Simulation summary

GFN1-xTB (tight binding) predicts that InP (indium phosphide) has a polycrystalline shear modulus in the Voigt-Reuss-Hill approximation of 25.98 GPa, a polycrystalline Young's modulus (Hill) of 69.12 GPa, an elastic stiffness coefficient c11 of 91.32 GPa, an elastic stiffness coefficient c12 of 56.22 GPa, an elastic stiffness coefficient c44 of 33.79 GPa and a νH of 0.330. In the lab, InP (F-43m) shows a shear modulus of 36.5 GPa (zincblende, isotropic polycrystal average), a Young's modulus of 92 GPa (zincblende, single crystal, 300 K, any direction within (111) plane, derived from measured elastic constants, ultrasound velocity), a C11 of 102.2 GPa (zinc blende, 300 K), a C12 of 56.1 GPa, a C44 of 46 GPa and a Poisson's ratio of 0.36.

MACE-MPA-0 (machine-learned potential) gives C (Fd-3m) a polycrystalline shear modulus in the Voigt-Reuss-Hill approximation of 401.3 GPa, a polycrystalline Young's modulus (Hill) of 876.9 GPa, an elastic stiffness coefficient c11 of 738.1 GPa, an elastic stiffness coefficient c12 of 169.2 GPa, an elastic stiffness coefficient c44 of 505.3 GPa and a νH of 0.093. In the lab, it shows a shear modulus of 532.6 GPa (diamond, single crystal, GHz-ultrasonic interferometry), a Young's modulus of 1141 GPa (diamond, indenter tip), a C11 of 1100 GPa (diamond, single crystal, accuracy about 10 per cent, diffuse X-ray scattering), a C12 of 125 GPa (cubic, single crystal), a C44 of 577.4 GPa (cubic, 298 K) and a Poisson's ratio of 0.07 (diamond, 298 K).

PET-MAD-S 1.6 (machine-learned potential) predicts that CdZn4S5 (R3m) has a polycrystalline shear modulus in the Voigt-Reuss-Hill approximation of 28.14 GPa, a polycrystalline Young's modulus (Hill) of 74.54 GPa, an elastic stiffness coefficient c11 of 109.4 GPa, an elastic stiffness coefficient c12 of 53.35 GPa, an elastic stiffness coefficient c13 of 44.13 GPa and an elastic stiffness coefficient c33 of 136.8 GPa.

PET-OMat-S (machine-learned potential) gives ordered Ge1.5Sn1.5N4 (R3, rhombohedral) a polycrystalline shear modulus in the Voigt-Reuss-Hill approximation of 55.98 GPa, a polycrystalline Young's modulus (Hill) of 145.8 GPa, an elastic stiffness coefficient c11 of 202.2 GPa, an elastic stiffness coefficient c12 of 73.23 GPa, an elastic stiffness coefficient c13 of 74.85 GPa and an elastic stiffness coefficient c33 of 265.5 GPa.

MACE-MPA-0 (machine-learned potential) gives HgMgC2O6 (R-3, rhombohedral) a polycrystalline shear modulus in the Voigt-Reuss-Hill approximation of 26.81 GPa, a polycrystalline Young's modulus (Hill) of 73.63 GPa, an elastic stiffness coefficient c11 of 173.4 GPa, an elastic stiffness coefficient c12 of 93.08 GPa, an elastic stiffness coefficient c13 of 61.19 GPa and an elastic stiffness coefficient c33 of 121.2 GPa.

rigid-ion Morse (force field) predicts that cubic zirconia (Fm-3m, cubic) has a polycrystalline shear modulus in the Voigt-Reuss-Hill approximation of 161.8 GPa, a polycrystalline Young's modulus (Hill) of 412.1 GPa, an elastic stiffness coefficient c11 of 673.0 GPa, an elastic stiffness coefficient c12 of 118.1 GPa, an elastic stiffness coefficient c44 of 111.0 GPa and a νH of 0.273. As measured, it has a Young's modulus of 210 GPa (cubic), a C11 of 410 GPa (cubic, single crystal), a C12 of 110 GPa (cubic, single crystal), a C44 of 60 GPa (cubic, single crystal, Y2O3-stabilised, 4-20 wt% Y2O3) and a Poisson's ratio of 0.32 (cubic, ceramic, cubic form). As measured, ZrO2 (monoclinic, P21/c) has a shear modulus of 97 GPa (polycrystal, extrapolated to zero porosity).

MACE-MPA-0 (machine-learned potential) gives NiRu2Zn (P4/mmm, tetragonal) a polycrystalline shear modulus in the Voigt-Reuss-Hill approximation of 53.99 GPa, a polycrystalline Young's modulus (Hill) of 147.6 GPa, an elastic stiffness coefficient c11 of 236.7 GPa, an elastic stiffness coefficient c12 of 181.6 GPa, an elastic stiffness coefficient c13 of 153.9 GPa and an elastic stiffness coefficient c33 of 220.2 GPa.

PET-OMat-S (machine-learned potential) gives Fe6PtAg (P4/mmm, tetragonal) (remark: doubtful: it relaxed to a cell whose proportions differ from the given one's by over 8%) a polycrystalline shear modulus in the Voigt-Reuss-Hill approximation of 46.84 GPa, a polycrystalline Young's modulus (Hill) of 125.5 GPa, an elastic stiffness coefficient c11 of 188.8 GPa, an elastic stiffness coefficient c12 of 69.43 GPa, an elastic stiffness coefficient c13 of 127.5 GPa and an elastic stiffness coefficient c33 of 160.8 GPa.

PET-MAD-S 1.6 (machine-learned potential) gives GaSb (gallium antimonide) a polycrystalline shear modulus in the Voigt-Reuss-Hill approximation of 28.52 GPa, a polycrystalline Young's modulus (Hill) of 71.58 GPa, an elastic stiffness coefficient c11 of 74.36 GPa, an elastic stiffness coefficient c12 of 35.78 GPa, an elastic stiffness coefficient c44 of 37.07 GPa and a νH of 0.255. In the lab, GaSb (F-43m) shows a shear modulus of 34.2 GPa (isotropic average of measured elastic constants), a Young's modulus of 88 GPa (zincblende, isotropic polycrystal average), a C11 of 88.34 GPa (single crystal, 300 K), a C12 of 40.23 GPa (cubic), a C44 of 43.16 GPa (single crystal, 298 K) and a Poisson's ratio of 0.248 (isotropic average of measured elastic constants).

PET-OMat-S (machine-learned potential) gives Pd3Ag3Sn2 (Pmm2, orthorhombic) a polycrystalline shear modulus in the Voigt-Reuss-Hill approximation of 26.11 GPa and a polycrystalline Young's modulus (Hill) of 72.44 GPa.

DFT-LDA predicts that ordered Cd0.5Zn0.5S (P-4m2, tetragonal) (on the lattice of CdZnSe2) has a polycrystalline shear modulus in the Voigt-Reuss-Hill approximation of 26.75 GPa, a polycrystalline Young's modulus (Hill) of 65.16 GPa, an elastic stiffness coefficient c11 of 77.96 GPa, an elastic stiffness coefficient c12 of 9.47 GPa and an elastic stiffness coefficient c13 of 26.66 GPa.

MACE-MPA-0 (machine-learned potential) predicts that SnSb7 (R3m) has a polycrystalline shear modulus in the Voigt-Reuss-Hill approximation of 10.04 GPa, a polycrystalline Young's modulus (Hill) of 27.34 GPa, an elastic stiffness coefficient c11 of 65.28 GPa, an elastic stiffness coefficient c12 of 26.73 GPa, an elastic stiffness coefficient c13 of 23.54 GPa and an elastic stiffness coefficient c33 of 34.45 GPa.